First-principles data

NbSn$_2$ (Fddd) | PET-MAD-S 1.6 (machine-learned potential) | average volume per atom: 22 Å³/atom; vs measured: volume 22.12 Å³/atom (diffraction)
Hf$_2$Zr$_2$N$_3$ (C2/m), (110) slab, d$_{slab}$ = 9.2 Å | r²SCAN+D3(BJ)-ATM | calculated bandgap energy: 0.0 eV
Y$_3$PdCu$_2$ (P4/mmm), (110) slab, d$_{slab}$ = 4.9 Å | PET-OMat-S (machine-learned potential) | surface energy σ: 0.8 J m⁻²
Ba$_2$SiSe$_5$ (Cm) | HSE06 | a-axis lattice constant: 8.672 Å | cell parameter along the b axis: 10.55 Å | unit-cell parameter c: 6.842 Å
Mg$_2$YAg (F$\bar{4}$3m), neutral point defect C$_{i}$, 32-atom host supercell | PBEsol | N(E) within ~0.4 eV of E$_F$: 0.522 states/eV per atom
CuGa$_2$AsTe$_2$, slab cut parallel to the (100) plane, around 10 Å in thickness, indices relative to the ordered structure's axes, outermost As exchanged for P | PBEsol | IP: 4.2 eV
chalcopyrite copper aluminum selenide | DD-RSH-CAM | calculated widest DOS gap near the Fermi level E$_F$: 2.757 eV | calculated E$_{gap}$ (HOMO-LUMO): 2.757 eV; vs measured: band gap 2.67 eV (chalcopyrite, 298 K)
ZrPtZnIn, slab cut parallel to the (110) plane, around 9 angstroms thick, outermost indium swapped out for cadmium | HSEsol | calculated bandgap energy: 0.0 eV
CdZn$_5$S$_5$Se (Cm), neutral point defect Va$_{S}$ (site 4 of 5), 36-atom supercell, referenced to the pure elements | WC (remark: doubtful: it includes the strain energy of another functional's geometry) | defect formation energy: 4.0 eV
Ti$_4$RuNi$_3$Si$_4$ (Pm), neutral point defect Si$_{Ti}$ (site 2 of 4), 24-atom host supercell | HSE06 | N(E) within ~0.4 eV of E$_F$: 0.372 states/eV per atom
PbCdSn$_2$Te$_4$ (C2/m), (010) slab, d$_{slab}$ = 11.1 Å | r²SCAN+rVV10 | surface energy σ: 0.4 J m⁻²
K$_3$NbO$_2$S$_2$ (Fmm2) | HSE06 | calculated bandgap energy: 4.2 eV